Formula	Symmetry	Method	Volume [Å³/atom]	lab value
tetragonal InIr5Mg2Si2	P4/mbm	r2SCAN	15	-
orthorhombic Cu2GeSe4Sr	Ama2	r2SCAN	24	-
tetragonal Br2Cs2GeI2	I4/mmm	r2SCAN+rVV10	41	-
MnFeSi4	P4/mmm	r2SCAN	13	-
trigonal KNb2O8Pa	P-3m1	r2SCAN	19	-
trigonal Cl6CsHfTl	P-31c	r2SCAN+rVV10	35	-
HfNi5P	P4/mmm	r2SCAN	12	-
rhombohedral SScSeY	R3m	r2SCAN	21	-
monoclinic Rb4Te16Zr3	C2/c	r2SCAN+rVV10	36	volume = 35.64 Å³/atom (293 K, diffraction)
TaNi15Sb4	P4/mmm	r2SCAN	12	-
monoclinic NaAgS2O3·H2O	Pc	r2SCAN	14	-
KAgFe2Cl8	P-3m1	r2SCAN+U+rVV10	31	-
monoclinic AsS3Se2Th6	C2/m	r2SCAN	25	-
trigonal IrLaO6Pd	P-31c	r2SCAN	14	-
Sc2MgHfAs4	P2/m	r2SCAN	20	-
orthorhombic AuBaGe3Sr	Fmmm	r2SCAN	27	-
orthorhombic Ca3Cu2Sb3	Cmcm	r2SCAN	24	-
monoclinic Br3OY2	C2/m	r2SCAN+rVV10	25	-
monoclinic Er2Na3PmS6	C2/m	r2SCAN	23	-
tetragonal As3CuLa2Pt4	P-4m2	r2SCAN	19	-
Rb2NaEuCl6	Fm-3m	r2SCAN+rVV10	30	-
orthorhombic Co6Ga5Ti	Cmmm	r2SCAN	12	-
Nb2RhTe4	C2/m	r2SCAN	23	-
Pt2ZnSi2	C2/m	r2SCAN	16	-
Ca2Al	I4/mmm	r2SCAN	31	-
triclinic C18H42B20	P-1	r2SCAN+rVV10	9	-
Sr2MgAu	Amm2	r2SCAN	34	-
tetragonal Ni2PdY5	I4/mcm	r2SCAN	23	-
triclinic C16H17N3O4	P-1	r2SCAN+rVV10	9	-
trigonal Cd2F9PbTl3	P-3m1	r2SCAN	19	-
AgRuBrCl6	P1	r2SCAN+rVV10	28	-
hexagonal Ga6Pd4Y	P-6m2	r2SCAN	17	-